First-principles data

Task: estimate the DFT-r2SCAN result for Ni5Au2Sb in I4/mmm, tetragonal.
Answer: volume 13.3 Å³/atom

Task: estimate the DFT-r2SCAN result for Fe2GaC in P63/mmc (remark: not the ground state).
Answer: volume 10.6 Å³/atom

Task: estimate the PET-OMat-S (machine-learned potential) result for RhCu5 in Amm2, orthorhombic.
Answer: volume 12.3 Å³/atom

Q: What does DFT-PBEsol give for lithium rhenate(VII) in I41cd, tetragonal?
A: The volume is 14.9 Å³/atom.
As measured, LiReO4 (P-1) has a volume of 14.47 Å³/atom (diffraction).

Task: estimate the DFT-PBEsol result for Hf2Zr2CN3 in R-3m, rhombohedral.
Answer: volume 11.8 Å³/atom

Q: What does DFT-r2SCAN give for Ni7CuN2 in P4/mmm, tetragonal?
A: The volume is 10.2 Å³/atom.

Q: What does SCAN give for AuIn2 in Fm-3m, cubic?
A: The volume is 22.7 Å³/atom.
As measured, it has a volume of 22.91 Å³/atom (diffraction).

Q: What does SevenNet-l3i5 (machine-learned potential) give for Cu2ZnGeTe3Se in Cm, monoclinic (Cm atomic arrangement with 50% mixed pairs)?
A: The volume is 26.5 Å³/atom.

Task: estimate the DFT-r2SCAN result for In2AlPAs2 in P3m1, trigonal (pressurized to 6 GPa).
Answer: volume 23.7 Å³/atom

Task: estimate the rVV10 result for C14H14N4O6 in P-1, triclinic.
Answer: volume 8.8 Å³/atom
Measurements on C14H14N4O6 (P-1) find a volume of 9.12 Å³/atom (100 K, diffraction).

Task: estimate the DFT-r2SCAN result for LiMg2AlSe4 in I-4, tetragonal.
Answer: volume 24.6 Å³/atom

Task: estimate the DFT-r2SCAN result for Ta4Cu5 in I4/mmm.
Answer: volume 14.8 Å³/atom

Task: estimate the EAM (force field) result for TiPtAg2 in P21/m.
Answer: volume 16.6 Å³/atom

Q: What does SevenNet-l3i5 (machine-learned potential) give for Fe4CoNi15 in P4/mmm, tetragonal (under uniaxial strain of -1% in the [110] direction)?
A: The volume is 11.0 Å³/atom.

Task: estimate the SevenNet-0 (machine-learned potential) result for FeCoNi5 in Imm2.
Answer: volume 10.9 Å³/atom

Q: What does DFT-PBEsol give for TaCoIrAl5 in P1, triclinic?
A: The volume is 14.3 Å³/atom.

Task: estimate the DFT-HSE06 result for Al5Sb3Te3 in Pmm2, orthorhombic (+1% (001) biaxial strain).
Answer: volume 31.3 Å³/atom

Task: estimate the optB86b-vdW result for FeRh2Al3 in P4/mmm, tetragonal.
Answer: volume 12.7 Å³/atom

Q: What does DFT-r2SCAN give for NpSn3 in P4/mmm, tetragonal (+1.5% (100) biaxial strain)?
A: The volume is 25.9 Å³/atom.
In the lab, unstrained NpSn3 (Pm-3m) shows a volume of 24.77 Å³/atom (diffraction).

Task: estimate the DFT-r2SCAN result for Mg2La3Sn in Cmmm, orthorhombic.
Answer: volume 31.1 Å³/atom

Task: estimate the optPBE-vdW result for WMo2 in P-1 (at 10 GPa).
Answer: volume 15.5 Å³/atom

Q: What does DFT-PBEsol give for In3N2As in I-4m2, tetragonal?
A: The volume is 19.1 Å³/atom.

Q: What does PET-OMat-S (machine-learned potential) give for La2Au2CuPt3 in Cm, monoclinic (+2.4% (001) biaxial strain)?
A: The volume is 21.2 Å³/atom.

Q: What does PET-OMat-S (machine-learned potential) give for CoPt2Ni3 in Pmmm (at 4 GPa)?
A: The volume is 12.3 Å³/atom.